DFT results

DFT-PBEsol gives Ca3Sn2O7 (I4/mmm) a hole mass (harmonic mean over directions) of 1.176 m_e.
r2SCAN+D3(BJ) gives triclinic C14H8Fe2N6O4S4 (P-1) (P = 8 GPa) a net magnetic moment of 0.05 μB/atom.
DFT-PBEsol gives thortveitite-type scandium disilicate a volume of 11.5 Å³/atom. Experiment gives it a volume of 11.47 Å³/atom (diffraction).
DFT-PBEsol gives monoclinic MoV2Te4 (C2/m) (remark: doubtful) a density of states within about 0.2 eV of the Fermi level of 0.680 states/eV per atom, a spin polarisation near the Fermi level of 50.08 % and a largest spin moment on one atom of 1.672 μB.
PET-MAD-S 1.6 (machine-learned potential) gives tetragonal Na2ZnSiSe4 (I-42m) (remark: without LO-TO splitting) a highest zone-center phonon frequency of 425 cm-1.
r2SCAN+D3(BJ) predicts that triclinic C16H15 (P-1) (P = 1 GPa) has a lattice constant a of 8.071 Å, a lattice constant b of 8.096 Å, a lattice constant c of 8.734 Å, a density of 1.378 g/cm³, a mean distance to the nearest neighbour of 1.158 Å and a shortest distance from C to its first shell of neighbours of 1.082 Å. In the lab, C16H15 (P-1) shows a = 8.157, b = 8.816, c = 9.173 Å (single crystal, 100 K, single-crystal X-ray diffraction, on the paper's own axes).
SevenNet-0+D3(BJ) (machine-learned potential) predicts that monoclinic C12H12S4 (P21/c) (P = 4 GPa) has a lowest optical phonon at the zone centre (negative if imaginary) of 22.92 cm⁻¹.
DFT-PBEsol predicts that orthorhombic PdIn (Pnma) has a density of 10.33 g/cm³, a mean distance to the nearest neighbour of 2.739 Å, a lattice constant a of 5.788 Å, a lattice constant b of 4.482 Å, a lattice constant c of 5.481 Å and a mean distance from the In site to its 6 nearest neighbours of 2.776 Å.
DFT-PBEsol gives SnGe3O8 (C2/m) a mean electron effective mass of 0.21 m_e.
hybrid DFT (HSE06) predicts that orthorhombic Ti6CuRhPt4 (Pmmm) has a density of states within about 0.4 eV of the Fermi level of 0.751 states/eV per atom.
MN12-SX predicts that orthorhombic Cd2PbO4 (Pbam) has a calculated band gap of 1.26 eV. Experimentally, Cd2PbO4 (amorphous) has an optical gap of 1.8 eV.
DFT (r2SCAN) predicts that trigonal Fe3Pt2 (P-3m1) has a density of states within about 0.2 eV of the Fermi level of 0.644 states/eV per atom, a spin polarisation near the Fermi level of -58.71 % and a largest spin moment on one atom of 3.278 μB.